DFT results

fluorite-type CoSi2 [Fm-3m]; DFT-PBE; density of electronic states g(E) within roughly 0.2 eV on either side of the Fermi level 0.350 states/eV per atom; ⟨v_F⟩ 7.389 10⁵ m/s
CaCuOTe [Cmcm]; MACE-MPA-0 (machine-learned potential) (remark: without LO-TO splitting); ω_max(Γ) 464 cm-1
ordered LiTa0.5Nb0.5O3 [R3], +2.25% (10-10) biaxial strain, out-of-plane dimension fixed; DFT-PBEsol; avg. NN distance r_NN 1.959 Å; minimum first-shell distance around Ta 1.912 Å; longest center-to-vertex distance in the Ta coordination polyhedron 2.111 Å
Al2InO6Sc [Imm2]; DFT-PBEsol; mass density 5.279 g/cm^3; avg. NN distance r_NN 1.925 Å; cell parameter a 5.185 Å; lattice parameter b 7.461 Å; cell parameter along the c axis 5.037 Å; mean distance d_avg of the 5 nearest atoms from the In site 2.175 Å
O4SiZn2 [I-42d], -0.75% biaxial strain parallel to (001); DFT-r2SCAN; strain component in the direction normal to (001) 1.067 %
γ-Ge2N4Si; HSE06@PBE; theoretical band-gap energy 2.92 eV
rock-salt ClLi; r2SCAN+rVV10; G_H 26.21 GPa; VRH Young's modulus 63.75 GPa; C11 68.60 GPa; C12 21.84 GPa; C44 28.29 GPa [experiment: shear modulus = 20.04 GPa (rock salt, 300 K, Hill average of single-crystal constants, ultrasonic pulse), Young's modulus = 47.97 GPa (NaCl structure, polycrystal, 298 K, Voigt-Reuss-Hill average of single-crystal constants, from single-crystal elastic constants), C11 = 49.27 GPa (B1, single crystal, 298 K, adiabatic), C12 = 23.1 GPa (single crystal, 300 K), C44 = 24.6 GPa (single crystal, 300 K)]
ordered Ga0.625Al0.375Se [P3m1]; vdW-DF-cx (remark: doubtful: it includes the strain energy of another functional's geometry); formation enthalpy -0.66 eV atom⁻¹
ordered W0.5Mo0.5O3 [Pmm2], -0.75% axial strain in the [001] direction; DFT-PBEsol; elastic strain energy 0.581 meV/atom; tension-positive uniaxial stress -1.276 GPa
Cl3OTa [P4_2/mnm], at 1.5 gigapascals; r2SCAN+rVV10; mean atomic volume 21.1 Å³ per atom
ordered K0.5Na0.5NbO3 [R3]; WC (remark: doubtful: it includes the strain energy of another functional's geometry); formation enthalpy -2.60 eV atom⁻¹
CdTe [P6_3/mmc]; MACE-MPA-0 (machine-learned potential); G_H 9.17 GPa; VRH Young's modulus 25.91 GPa; relative energy vs. the wurtzite polymorph 205.5 meV/atom; Poisson's ratio (Hill) 0.414; polycrystalline longitudinal sound velocity 3.013 km/s; transverse acoustic velocity v_T in polycrystalline form 1.156 km/s [experiment: CdTe (F-43m): shear modulus = 14 GPa (polycrystal, 298 K), Young's modulus = 37.3 GPa; CdTe (zincblende, F-43m): Poisson's ratio = 0.41, longitudinal speed of sound = 3.4 km/s (300 K), transverse speed of sound = 1.7 km/s (300 K)]
MgS [P63mc], -2.25% biaxial strain in the (11-20) plane; r2SCAN+D3(BJ)-ATM; mean atomic volume 22.0 Å³ per atom [experiment: unstrained MgS (Fm-3m): volume = 17.61 Å³/atom (diffraction)]
α-SeSn, +2.25% axial strain in the [010] direction; DFT (LDA); mean atomic volume 25.3 Å³ per atom [experiment: unstrained SeSn (Fm-3m): volume = 27.27 Å³/atom (diffraction)]
AlN4Sc2Y [P4/mmm]; DFT (LDA); mean atomic volume 11.3 Å³ per atom
SnSi4CGe4 [Cm], +0.8% biaxial strain in the (001) plane; DFT-PBEsol; mean atomic volume 19.9 Å³ per atom